Q: What does r2SCAN meta-GGA give for FePdAgIn (space group F-43m)?
A: The atomic volume is 16.4 Å³ per atom.

Q: What does GFN1-xTB (tight binding) give for 8H-silicon carbide (started as P63mc (form 1))?
A: The atomic volume is 11.3 Å³ per atom.
Experiment gives it a volume of 10.34 Å³/atom (8-layer polytype, diffraction).

Q: What does PET-OMat-S (machine-learned potential) give for δ′-niobium nitride (space group P63/mmc) (+1% biaxial strain in the (0001) plane)?
A: The atomic volume is 11.1 Å³ per atom.
When unstrained NbN (P63/mmc) is measured, the volume is 10.55 Å³/atom (diffraction).

Q: What does PET-OMat-S (machine-learned potential) give for ordered Mg0.25Zn0.75S (space group Pm)?
A: The atomic volume is 20.9 Å³ per atom.

Task: estimate the r2SCAN meta-GGA result for strontium carbide-I.
Answer: atomic volume 19.0 Å³ per atom
In experiments on it, the volume is 19.09 Å³/atom (diffraction).

Task: estimate the optB88-vdW result for WTaS4 (space group P-3m1).
Answer: atomic volume 18.9 Å³ per atom

Q: What does GGA-PBEsol give for WTa6B7 (space group C2/m)?
A: The atomic volume is 11.7 Å³ per atom.

Task: estimate the GGA-PBE result for ordered Ge0.4Si0.6O2 (space group C2) (+0.5% biaxial strain in the (001) plane).
Answer: atomic volume 22.2 Å³ per atom

Task: estimate the PET-OMAD-S (machine-learned potential) result for ordered Hf0.5Ti0.5O2 (space group Pmn21) (+0.75% biaxial strain in the (001) plane).
Answer: atomic volume 18.5 Å³ per atom

Q: What does DFT-LDA give for LaAlO3 (space group P3m1)?
A: The atomic volume is 12.7 Å³ per atom.
Experiment gives LaAlO3 (Pm-3m) a volume of 11.08 Å³/atom (diffraction).

Task: estimate the PET-MAD-S 1.6 (machine-learned potential) result for Li2NaF3 (space group P2/m) (+1% biaxial strain in the (010) plane).
Answer: atomic volume 9.7 Å³ per atom

Task: estimate the GGA-PBE result for MgZnO2 (space group R3m) (at 3 GPa).
Answer: atomic volume 12.0 Å³ per atom

Q: What does DFT-LDA give for W2MoN3 (space group R32) (R32 order with 67% unlike pairs)?
A: The atomic volume is 9.9 Å³ per atom.

Q: What does GGA-PBE give for CoFe2Mn (space group R-3m) (+2% uniaxial strain along [11-20]) (remark: doubtful)?
A: The atomic volume is 11.1 Å³ per atom.

Task: estimate the SCAN result for tetragonal PbTiO3 (space group P4mm) (+1.6% uniaxial strain along [001]) (remark: doubtful: it relaxed to a cell whose proportions differ from the given one's by over 8%).
Answer: atomic volume 12.8 Å³ per atom
When unstrained PbTiO3 (P4mm) is measured, the volume is 12.67 Å³/atom (158 K, diffraction).

Task: estimate the GGA-PBE result for PtPd3GeSi3 (space group Pm).
Answer: atomic volume 15.6 Å³ per atom